Crystal	Symmetry	Case	Functional	Remark	Cell volume per atom [A^3/atom]	experiment
intermetallic Hf2TiAg	P4/mmm, #123	-	DFT-PBEsol	-	18.9	-
PtAg2Cu3	P2/m	-	hybrid DFT (HSE06)	-	14.4	-
intermetallic HfPd	P21/m, #11	-	hybrid DFT (HSE06)	-	18.6	-
Gd2Ni2GeSi	P-6m2	-	DFT (r2SCAN)	-	18.9	-
SnPbGe4S2Te4	Cm	-1.5% biaxial strain in the (001) plane	DFT-PBEsol	-	25.5	-
tin dioxide	Pbca, #61	biaxially strained by +1.5% in the (001) plane	DFT (r2SCAN)	-	11.1	unstrained SnO2 (P42/mnm): volume 11.97 Å³/atom (diffraction)
Sr4SbAs	P4/mmm	-	HSE12	-	37.0	-
ErFe2Si2 (erbium iron silicide)	I4/mmm, #139	biaxially strained by +1% in the (001) plane	DFT (r2SCAN)	doubtful: the cell isn't fully relaxed	14.9	-
MnGa4	Im-3m	+2% biaxial strain in the (111) plane	DFT-PBEsol	-	17.3	-
face-centered cubic palladium	-	uniaxial strain ε = +1.2% along [110]	GFN1-xTB (tight binding)	-	15.8	unstrained Pd (Fm-3m): volume 14.71 Å³/atom (diffraction)
Sc2Al3Ge (scandium aluminum germanide)	R-3m, #166	-	OFR2	-	17.4	-
RbKAg2Te2 (rubidium potassium silver telluride)	C2/m, #12	-	DFT (r2SCAN)	-	33.1	-
Ba4Ge3O10	I4/mmm, #139	uniaxial strain ε = +1.5% along [110]	rigid-ion Morse (force field)	-	13.2	-
ZB gallium arsenide	-	-	DFT (LDA)	-	22.3	volume 22.59 Å³/atom (diffraction)
LaFeF6 (lanthanum iron fluoride)	Fm-3m, #225	biaxially strained by +1.6% in the (110) plane	hybrid DFT (HSE06)	-	19.7	-
InGa4Sb5	R3m	+2.4% biaxial strain in the (0001) plane	hybrid DFT (HSE06)	-	31.3	-
KRb3Zn2Se4 (potassium rubidium zinc selenide)	Cm, #8	-	hybrid DFT (HSE06)	-	32.1	-
CdSnPAs	I212121, #24	biaxially strained by +1% in the (100) plane	PET-OMAD-S (machine-learned potential)	-	26.7	-
intermetallic MoCoRh5In	Pmmm, #47	-	DFT-PBEsol	-	13.9	-
GaAlAs2	P21/m	-	DFT (LDA)	-	22.7	-
MgTe2	Pnnm	-	HISS+SOC	-	30.2	MgTe2 (Pa-3): volume 28.89 Å³/atom (diffraction)
intermetallic YHfCu4Al2	P-6m2, #187	-	r²SCAN+SOC	-	16.0	-
In4NP2As	P-4m2, #115	-	PET-OMat-S (machine-learned potential)	-	24.1	-
Cu2CdSnSTe3	Cm	at 2 GPa	MACE-MPA-0 (machine-learned potential)	-	27.5	-